DFT results

| Compound | Space group | Functional | ΔE_f [eV per atom] | expt. |
|---|---|---|---|---|
| Ta2O3I4 | C2/m | r²SCAN+rVV10 | -1.73 | - |
| CaPd2Ga2 | I4/mmm | PBE | -0.71 | - |
| Li7Ba2Au | R3m | r²SCAN+rVV10 | -0.12 | - |
| TlAg4Te3 | P4/mmm | r2SCAN | -0.14 | - |
| YCBr | C2/m | PBE | -1.11 | - |
| K2BaNb3O9 | P4/mmm | r2SCAN | -2.92 | - |
| TlI-type AgCl | Cmcm | r2SCAN | -0.61 | AgCl (Fm-3m): formation enthalpy = -127 kJ/mol (298.15 K) |
| montroydite (HgO) | Pnma | r²SCAN+D4 | -0.43 | formation enthalpy = -21.71 kcal/mol (montroydite, red form) |
| cubic LaH2 | - | r²SCAN+rVV10 | -0.75 | formation enthalpy = -48.3 kcal/mol (298 K) |
| MgCo2P2 | I4/mmm | r2SCAN | -0.58 | - |
| perovskite FeTiO3 | Pnma | r²SCAN+U | -2.53 | FeTiO3 (ilmenite, R-3): formation enthalpy = -295.6 kcal/mol, or -2.564 eV/atom (298 K) |
| MoTeO5 | P2_1 | r²SCAN+rVV10 | -1.64 | - |
| Mg2Ni2H3 | R-3m | r2SCAN | -0.20 | - |
| Ti2NiBe3 | R-3m | r2SCAN | -0.32 | - |
| rock-salt ScSb | Fm-3m | r2SCAN | -1.12 | formation enthalpy = -224 kJ/mol (298 K, direct synthesis calorimetry) |
| Rh2AlSi2 | P-3m1 | r2SCAN | -0.73 | - |
| YC2 | C2/m | r2SCAN | -0.38 | YC2 (I4/mmm): formation enthalpy = -90.9 kJ/mol (give or take 0.059, at 298 K, by Knudsen effusion mass spectrometry) |
| CsLi2Sb | Fm-3m | HSE06 | -0.39 | - |
| beta-TeI | C2/m | r²SCAN+rVV10 | -0.05 | TeI (α, P-1): formation enthalpy = -7.95 kJ/mol (298.15 K, vapour pressure) |
| ZnC4O4 | C2/m | r2SCAN | -0.70 | - |
| NbSeBr | P6_3mc | optB86b-vdW | -0.94 | - |
| NbFePt2 | P4/mmm | r2SCAN | -0.53 | - |
| BaPb2S3 | P-3m1 | r²SCAN+rVV10 | -1.24 | - |
| YRuP | Pnma | BEEF-vdW | -1.04 | - |
| Pd2TeCl2 | Ibam | r²SCAN+rVV10 | -0.55 | - |
| Hg3Se2Br2 | I2_13 | r²SCAN+rVV10 | -0.44 | - |
| Sc2TlC | P-3m1 | r2SCAN | -0.58 | - |
| LaCdIn | P6_3mc | r2SCAN | -0.63 | - |
| SrGeSeS | P2_1/c | r²SCAN+rVV10 | -1.35 | - |
| YGa3 | Pm-3m | r²SCAN+rVV10 | -0.56 | - |
| NbO2(ClO2) | Ima2 | r²SCAN+rVV10 | -1.51 | - |
| BaCa(CO3)2 | R32 | r2SCAN | -2.42 | - |